Computed values

1. ordered Ge1.5Si1.5N4 in Imm2, under biaxial strain of -2.25% in the (001) plane: PBEsol lattice parameter along the a axis 5.524 Å, unit-cell edge length b 5.547 Å, c-axis lattice parameter 8.158 Å, crystallographic density D_x 5.503 g/cm3, average nearest-neighbour interatomic distance 1.844 Å, minimum distance from Ge to its nearest neighbors 1.846 Å
2. CuCrNI in R3m, P = 1 GPa: rev-vdW-DF2 (remark: not the ground state) lattice parameter along the a axis 3.416 Å, c-axis lattice parameter 20.42 Å, crystallographic density D_x 6.192 g/cm3, average nearest-neighbour interatomic distance 2.121 Å, minimum distance from Cu to its nearest neighbors 1.910 Å, longest Cu–neighbour distance in the first coordination sphere 1.910 Å
3. TiGeO4 in P-4m2, P = 2 GPa: PBE lattice parameter along the a axis 3.315 Å, c-axis lattice parameter 5.497 Å, crystallographic density D_x 5.072 g/cm3, average nearest-neighbour interatomic distance 1.860 Å, minimum distance from Ge to its nearest neighbors 1.859 Å, longest Ge–neighbour distance in the first coordination sphere 1.859 Å
4. Fe3Co2Pt in P4/mmm: PBEsol lattice parameter along the a axis 3.768 Å, c-axis lattice parameter 9.967 Å, crystallographic density D_x 11.28 g/cm3, average nearest-neighbour interatomic distance 2.482 Å, minimum distance from Co to its nearest neighbors 2.414 Å, longest Co–neighbour distance in the first coordination sphere 2.665 Å
5. ordered ScIn0.5Al0.5O3 in P-6m2, P = 16 GPa: LDA lattice parameter along the a axis 3.293 Å, c-axis lattice parameter 11.28 Å, crystallographic density D_x 5.138 g/cm3, average nearest-neighbour interatomic distance 1.936 Å, mean distance between the indium site and the 5 closest atoms 1.978 Å
6. hexagonal Co2Ge in P63/mmc: r²SCAN lattice parameter along the a axis 3.957 Å, c-axis lattice parameter 4.942 Å, crystallographic density D_x 9.441 g/cm3, average nearest-neighbour interatomic distance 2.347 Å, minimum distance from Ge to its nearest neighbors 2.285 Å, longest Ge–neighbour distance in the first coordination sphere 2.597 Å; vs experimental value: a = 3.914, c = 5.004 Å (X-ray diffraction), density 8.91 g/cm³ (hexagonal, theoretical)
7. Ta2S5 in I4/mmm: PBE lattice parameter along the a axis 6.502 Å, c-axis lattice parameter 11.38 Å, crystallographic density D_x 3.603 g/cm3, average nearest-neighbour interatomic distance 2.332 Å
8. Nb2W2As3P5 in Cm, -1% uniaxial strain along [010]: r²SCAN lattice parameter along the a axis 8.882 Å, unit-cell edge length b 3.246 Å, c-axis lattice parameter 13.50 Å, crystallographic density D_x 8.007 g/cm3, average nearest-neighbour interatomic distance 2.476 Å, minimum distance from W to its nearest neighbors 2.488 Å
9. MoCo2 in Fd-3m: PBEsol lattice parameter along the a axis 6.534 Å, crystallographic density D_x 10.18 g/cm3, average nearest-neighbour interatomic distance 2.443 Å
10. tetragonal SrRuO3 in I4/mcm, uniaxial [001] strain of +3%: PBE lattice parameter along the a axis 5.513 Å, c-axis lattice parameter 8.274 Å, crystallographic density D_x 6.252 g/cm3, average nearest-neighbour interatomic distance 2.124 Å, minimum distance from O to its nearest neighbors 1.990 Å, longest O–neighbour distance in the first coordination sphere 2.068 Å; vs experimental value: unstrained SrRuO3 (orthorhombic, Pnma): density 6.484 g/cm³
11. AlB5N6 in P-6m2: PBE+D3(BJ) lattice parameter along the a axis 2.644 Å, c-axis lattice parameter 19.51 Å, crystallographic density D_x 2.320 g/cm3, average nearest-neighbour interatomic distance 1.526 Å
12. ReIrCu2N6 in R-3, P = 8 GPa: PBEsol lattice parameter along the a axis 5.047 Å, c-axis lattice parameter 13.34 Å, crystallographic density D_x 9.983 g/cm3, average nearest-neighbour interatomic distance 1.928 Å, minimum distance from Re to its nearest neighbors 1.963 Å, longest Re–neighbour distance in the first coordination sphere 1.963 Å
13. Cu2InAlO4 in P-3m1: PBE lattice parameter along the a axis 3.108 Å, c-axis lattice parameter 11.70 Å, crystallographic density D_x 5.648 g/cm3, average nearest-neighbour interatomic distance 1.928 Å
14. Zr2AgC in P63/mmc: PBEsol lattice parameter along the a axis 3.259 Å, c-axis lattice parameter 14.63 Å, crystallographic density D_x 7.462 g/cm3, average nearest-neighbour interatomic distance 2.464 Å, minimum distance from C to its nearest neighbors 2.273 Å, longest C–neighbour distance in the first coordination sphere 2.273 Å
15. Na2GdAgI6 in R3: PBE+U lattice parameter along the a axis 7.907 Å, c-axis lattice parameter 21.44 Å
16. ordered Sn0.1Ge0.9 in Imm2, uniaxial [100] strain of +2.25%: PBEsol lattice parameter along the a axis 4.173 Å, unit-cell edge length b 20.39 Å, c-axis lattice parameter 5.717 Å, crystallographic density D_x 5.273 g/cm3, average nearest-neighbour interatomic distance 2.480 Å, minimum distance from Ge to its nearest neighbors 2.464 Å
17. MoAsI in P-6m2: rev-vdW-DF2 lattice parameter along the a axis 3.411 Å, c-axis lattice parameter 12.88 Å, crystallographic density D_x 7.618 g/cm3, average nearest-neighbour interatomic distance 2.682 Å
18. ordered MoS1.5Te0.5 in P3m1, uniaxial [0001] strain of -1.5%: PBE+D3(BJ) lattice parameter along the a axis 3.233 Å, c-axis lattice parameter 12.27 Å, crystallographic density D_x 6.214 g/cm3, average nearest-neighbour interatomic distance 2.457 Å, minimum distance from S to its nearest neighbors 2.395 Å, longest S–neighbour distance in the first coordination sphere 2.419 Å
19. Na14Co2O9 in P-3: PBE+U lattice parameter along the a axis 6.659 Å, c-axis lattice parameter 9.378 Å
20. CoNiB in Fmmm, P = 4 GPa: PBEsol lattice parameter along the a axis 4.130 Å, unit-cell edge length b 6.909 Å, c-axis lattice parameter 6.957 Å, crystallographic density D_x 8.596 g/cm3, average nearest-neighbour interatomic distance 2.088 Å, minimum distance from B to its nearest neighbors 2.065 Å
21. BaCu2SnSe4 in Ama2, under biaxial strain of -2.4% in the (100) plane: PBE lattice parameter along the a axis 11.41 Å, unit-cell edge length b 11.15 Å, c-axis lattice parameter 6.684 Å, crystallographic density D_x 5.460 g/cm3, average nearest-neighbour interatomic distance 2.568 Å, minimum distance from Se to its nearest neighbors 2.428 Å; vs experimental value: BaCu2SnSe4 (Ama2): a = 11.121, b = 11.237, c = 6.753 Å (298 K, diffraction, on the paper's own axes); unstrained BaCu2SnSe4 (orthorhombic, Ama2): density 5.555 g/cm³ (X-ray density)
22. AuBiH4 in Cmmm, at 4.5 GPa: PBE+D3(BJ) lattice parameter along the a axis 6.281 Å, unit-cell edge length b 6.714 Å, c-axis lattice parameter 3.268 Å, crystallographic density D_x 9.880 g/cm3, average nearest-neighbour interatomic distance 1.863 Å
23. TaW2Mo2C5 in P3m1, P = 3 GPa: PBE lattice parameter along the a axis 2.932 Å, c-axis lattice parameter 14.21 Å, crystallographic density D_x 12.56 g/cm3, average nearest-neighbour interatomic distance 2.195 Å, minimum distance from C to its nearest neighbors 2.172 Å, longest C–neighbour distance in the first coordination sphere 2.265 Å
24. ordered Ga0.8Al0.2P in Cm, under biaxial strain of +1% in the (001) plane: PBE lattice parameter along the a axis 13.04 Å, unit-cell edge length b 3.933 Å, c-axis lattice parameter 9.530 Å, crystallographic density D_x 3.622 g/cm3, average nearest-neighbour interatomic distance 2.388 Å, minimum distance from Ga to its nearest neighbors 2.387 Å
25. Pt5IrGe2Si in Pm: PBE (remark: doubtful) lattice parameter along the a axis 6.472 Å, lattice parameter β (conventional cell) 116.5 deg
26. ordered GaAs0.5Sb0.5 in Pmm2, under biaxial strain of +1% in the (001) plane: PBE lattice parameter along the a axis 4.283 Å, unit-cell edge length b 12.90 Å, c-axis lattice parameter 5.908 Å, crystallographic density D_x 5.131 g/cm3, average nearest-neighbour interatomic distance 2.564 Å, minimum distance from Sb to its nearest neighbors 2.652 Å
27. HfZrNiSi4 in Cmcm: PBE lattice parameter along the a axis 3.687 Å, unit-cell edge length b 32.52 Å, c-axis lattice parameter 3.673 Å
28. RuFeAl2 in P4/mmm: PBEsol lattice parameter along the a axis 2.926 Å, c-axis lattice parameter 5.812 Å, crystallographic density D_x 7.038 g/cm3, average nearest-neighbour interatomic distance 2.515 Å
29. HfO2 in P42/nmc, P = 2 GPa: PBE lattice parameter along the a axis 3.579 Å, c-axis lattice parameter 5.199 Å, crystallographic density D_x 10.50 g/cm3, average nearest-neighbour interatomic distance 2.063 Å, minimum distance from Hf to its nearest neighbors 2.063 Å, longest Hf–neighbour distance in the first coordination sphere 2.063 Å; vs experimental value: HfO2 (phase not stated) at ambient pressure: density 10.2 g/cm³
30. ordered Ge2.5Si0.5N4 in R-3m, under biaxial strain of -0.8% in the (0001) plane: PBEsol lattice parameter along the a axis 5.720 Å, c-axis lattice parameter 14.14 Å, crystallographic density D_x 6.259 g/cm3, average nearest-neighbour interatomic distance 1.899 Å, minimum distance from Ge to its nearest neighbors 1.872 Å, longest Ge–neighbour distance in the first coordination sphere 1.985 Å
31. ZrSn2GeSi2N8 in Pm, -3% uniaxial strain along [001]: PBE lattice parameter along the a axis 8.368 Å, unit-cell edge length b 3.211 Å, c-axis lattice parameter 8.211 Å, crystallographic density D_x 4.842 g/cm3, average nearest-neighbour interatomic distance 1.853 Å, minimum distance from Ge to its nearest neighbors 1.838 Å
32. PbMgSSe in R3m: rev-vdW-DF2 lattice parameter along the a axis 4.112 Å, c-axis lattice parameter 24.35 Å, crystallographic density D_x 4.785 g/cm3, average nearest-neighbour interatomic distance 2.612 Å